AcNbO3 [Pm-3m] by r2SCAN -> formation energy -2.99 eV/atom
Rb3Lu2(AsO4)3 [C2] by HSE06, on the structure from r2SCAN, of the electrons alone, at long wavelengths -> refractive index in HSE06 1.705, birefringence in HSE06 0.014
Bi2Po2S [R-3m] by HSE06 -> calculated least direct gap 0.32 eV
Ag2HgSeBr2 [Cmc21] by r2SCAN+rVV10 -> volume 26.5 Å³/atom
Li2HgSnSe4 [I-42m] by r2SCAN (remark: without LO-TO splitting) -> highest zone-center phonon 350 cm-1
VMoN2 [P63/mmc] by r2SCAN -> volume 9.5 Å³/atom
Sc5Pt2 [C2/c] by PBE, from the Fermi surface -> mean plasma frequency 1.75 eV
LiCd2BrCl4 [P3m1] by r2SCAN+D4 -> calculated band gap 3.73 eV
Tc2AlSi2 [I4/mmm], compare: mixture by PBE -> volume in PBE 13.45 Å³ per atom, formation energy in PBE -0.580 eV per atom, largest moment on an atom in PBE 0.00 μB
copper aluminate (CuAl2O4) [P-1] by r2SCAN -> formation energy -2.47 eV/atom [measured: CuAl2O4 (Fd-3m): formation enthalpy -1824 kJ/mol (powder, DSC of the reaction with CO)]
ZrNiSb [Pnma] by isotropic Eliashberg theory in r2SCAN -> superconducting temperature by isotropic Eliashberg theory in r2SCAN 0.0 K
NaTlO [Cm] by r2SCAN+rVV10 -> volume 18.9 Å³/atom